Calculated properties

rhombohedral Al4C3 (R-3m), at 12 GPa
functional: DFT (PBEsol)
C33: 447.9 GPa
C44: 110.6 GPa
ν_VRH: 0.253
longitudinal sound speed in the polycrystalline material: 10.89 km/s
transverse elastic wave velocity in the polycrystal: 6.264 km/s
Debye characteristic temperature from elastic data: 938.0 K

2H-ZnS
functional: DFT (PBEsol)
C33: 150.7 GPa
C44: 28.37 GPa
ν_VRH: 0.313
longitudinal sound speed in the polycrystalline material: 5.430 km/s
transverse elastic wave velocity in the polycrystal: 2.834 km/s
Debye characteristic temperature from elastic data: 352.7 K
observed: C33 = 140 GPa (single crystal, ultrasonic), C44 = 28.6 GPa, Poisson's ratio = 0.31 (single crystal); ZnS (F-43m): transverse speed of sound = 2.776 km/s (295 K, Voigt-Reuss-Hill average of measured elastic constants); ZnS (sphalerite, F-43m): longitudinal speed of sound = 5.31 km/s; ZnS (zincblende, F-43m): Debye temperature = 315 K

ScGaN2 (P3m1), on the lattice of ScInN2
functional: DFT (PBE)
C33: 144.5 GPa
C44: 55.05 GPa
ν_VRH: 0.218
longitudinal sound speed in the polycrystalline material: 6.358 km/s
transverse elastic wave velocity in the polycrystal: 3.818 km/s
Debye characteristic temperature from elastic data: 507.6 K

CO2 (I-42d)
functional: DFT (PBEsol)
C33: 307.1 GPa
C44: 169.0 GPa
ν_VRH: 0.166
longitudinal sound speed in the polycrystalline material: 9.957 km/s
transverse elastic wave velocity in the polycrystal: 6.303 km/s
Debye characteristic temperature from elastic data: 1049 K
observed: CO2 (Pa-3): Poisson's ratio = 0.26 (80 K), longitudinal speed of sound = 2.9 km/s (80 K, sound velocity measurement by Yamashita and Kato), transverse speed of sound = 1.65 km/s (80 K, sound velocity measurement by Yamashita and Kato), Debye temperature = 151.8 K (calorimetric, low-temperature limit)

PtK2Br4 (P4/mmm)
functional: DFT (PBEsol)
C33: 19.81 GPa
C44: 5.96 GPa
ν_VRH: 0.263
longitudinal sound speed in the polycrystalline material: 2.252 km/s
transverse elastic wave velocity in the polycrystal: 1.276 km/s
Debye characteristic temperature from elastic data: 131.5 K

AlSc3N4 (I4/mmm)
functional: DFT (PBEsol)
C33: 431.8 GPa
C44: 180.8 GPa
ν_VRH: 0.198
longitudinal sound speed in the polycrystalline material: 10.13 km/s
transverse elastic wave velocity in the polycrystal: 6.219 km/s
Debye characteristic temperature from elastic data: 932.1 K

SiC (P-6m2), -1.5% biaxial strain in the (0001) plane
functional: rev-vdW-DF2
C33: 33.15 GPa
C44: 7.57 GPa
energy relative to the unstrained structure: 14.13 meV/atom
average in-plane stress (tensile positive): -11.14 GPa
ν_VRH: 0.271
observed: unstrained SiC (phase not stated): Poisson's ratio = 0.19 (bulk value)

Rh2CaP2 (I4/mmm)
functional: DFT (PBEsol)
C33: 260.5 GPa
C44: 79.79 GPa
ν_VRH: 0.275
longitudinal sound speed in the polycrystalline material: 6.211 km/s
transverse elastic wave velocity in the polycrystal: 3.460 km/s
Debye characteristic temperature from elastic data: 462.0 K

IrRhNiAl3 (P4mm)
functional: DFT (PBEsol)
C33: 248.8 GPa
C44: 128.3 GPa
direction-averaged Drude plasma frequency: 4.798 eV
Drude plasma frequency for light polarized in the basal plane: 4.933 eV
product of resistivity and electron mean free path, averaged over directions: 12.55 10⁻¹⁶ Ω m²
in-plane ρλ product: 13.71 10⁻¹⁶ Ω m²

Zn2STe (P-4m2), +1.5% biaxial strain in the (001) plane
functional: DFT (PBEsol)
C33: 76.67 GPa
C44: 36.39 GPa
energy relative to the unstrained structure: 2.116 meV/atom
average in-plane stress (tensile positive): 1.143 GPa
ν_VRH: 0.298
longitudinal sound speed in the polycrystalline material: 4.325 km/s

LiScS2 (R-3m)
functional: DFT (PBEsol)
C33: 92.57 GPa
C44: 30.59 GPa
ν_VRH: 0.226
longitudinal sound speed in the polycrystalline material: 6.361 km/s
transverse elastic wave velocity in the polycrystal: 3.785 km/s
Debye characteristic temperature from elastic data: 482.7 K

Co3YB2 (P6/mmm)
functional: DFT (PBEsol)
C33: 325.2 GPa
C44: 142.4 GPa
ν_VRH: 0.255
longitudinal sound speed in the polycrystalline material: 7.285 km/s
transverse elastic wave velocity in the polycrystal: 4.178 km/s
Debye characteristic temperature from elastic data: 630.7 K
observed: Debye temperature = 573 K (calorimetric, specific heat)

NbC (P63/mmc)
functional: DFT (PBEsol)
C33: 565.8 GPa
C44: 102.6 GPa
ν_VRH: 0.297
longitudinal sound speed in the polycrystalline material: 8.038 km/s
transverse elastic wave velocity in the polycrystal: 4.316 km/s
Debye characteristic temperature from elastic data: 645.7 K
observed: NbC (Fm-3m): Debye temperature = 761 K (calorimetric, per gram-atom of alloy, low-temperature heat capacity); NbC (cubic, Fm-3m): Poisson's ratio = 0.22 (293 K)

hexagonal La2O3 (P-3m1), at 2 GPa
functional: DFT (PBEsol)
C33: 138.5 GPa
C44: 69.52 GPa
ν_VRH: 0.340
longitudinal sound speed in the polycrystalline material: 5.324 km/s
transverse elastic wave velocity in the polycrystal: 2.624 km/s
Debye characteristic temperature from elastic data: 350.0 K
observed: La2O3 (P-3m1) at ambient pressure: Debye temperature = 433 K

BaS3 (P-421m)
functional: DFT (PBEsol)
C33: 65.72 GPa
C44: 29.36 GPa
ν_VRH: 0.243
longitudinal sound speed in the polycrystalline material: 4.296 km/s
transverse elastic wave velocity in the polycrystal: 2.505 km/s
Debye characteristic temperature from elastic data: 287.6 K

AlH3 (R-3c)
functional: DFT (PBEsol)
C33: 123.0 GPa
C44: 57.14 GPa
ν_VRH: 0.056
longitudinal sound speed in the polycrystalline material: 8.045 km/s
transverse elastic wave velocity in the polycrystal: 5.518 km/s
Debye characteristic temperature from elastic data: 893.9 K